DFT results

IrZr2 (space group I4/mcm); r2SCAN; bulk modulus 140 GPa
Au2Ni4Si7 (space group P-4m2); r2SCAN; volume 14 Å³/atom
MnYB (space group P4/nmm); r2SCAN; growth of the moments for 1% more volume 0.74 %
CaPd5 (space group P6/mmm); r²SCAN, harmonic; lowest optical phonon at Γ (negative if imaginary) by r2SCAN 52 cm⁻¹; highest phonon at Γ without the LO shift by r2SCAN 273 cm⁻¹; lowest phonon among the waves that double the cell (negative if imaginary) by r2SCAN 31 cm⁻¹; most imaginary phonon (negative, or 0 if there is none) by r2SCAN 0 cm⁻¹; top of the phonon spectrum by r2SCAN 290 cm⁻¹; mean phonon frequency by r2SCAN 137 cm⁻¹
CrFeTeO6 (space group P42nm); r²SCAN+U; density 5.76 g/cm³; energy above competing phases 2 meV/atom
NiAs-type TiSe; r2SCAN; volume 18 Å³/atom; vs experiment: volume 17.06 Å³/atom (diffraction)
Ce2AlVO6 (space group P21/c), U: 5, valence: 3; r²SCAN+U, with Ce³⁺ and U = 5 eV; position of the highest filled 4f level by r2SCAN+U -2.0 eV; position of the lowest empty 4f level by r2SCAN+U 3.8 eV
CuEr2KSe4 (space group Cmcm); r2SCAN; volume 25 Å³/atom; vs experiment: volume 24.69 Å³/atom (diffraction)
NbCsN2 (space group Fd-3m); r2SCAN; formation energy -1.0 eV/atom
Cr4Li3O8 (space group R-3m); r²SCAN+U; shear modulus 71 GPa; Young's modulus 179 GPa
CuFeO3 (space group R-3); r²SCAN+U+rVV10; formation energy -1.1 eV/atom
AlFe (space group Pm-3m), without spin polarization; r2SCAN; formation energy -0.1 eV/atom; vs experiment: AlFe (Pm-3m): formation enthalpy -51.04 kJ/mol (298 K)
CaNi3Zn2 (space group P6/mmm), (11-20) surface, no spin; r2SCAN; surface energy 1.5 J/m2
CoBa2O4 (space group Pnma); r²SCAN linear response; Curie-Weiss temperature by linear response -90 K; vs experiment: CoBa2O4 (P21/c): Curie-Weiss temperature -109 K (roughly, along a, from the magnetic susceptibility, on a single crystal)
AlSiCN (space group Pmc21); r2SCAN; shear modulus 151 GPa; Young's modulus 366 GPa
InCdSbTe (space group R3m); r²SCAN+rVV10; formation energy -0.3 eV/atom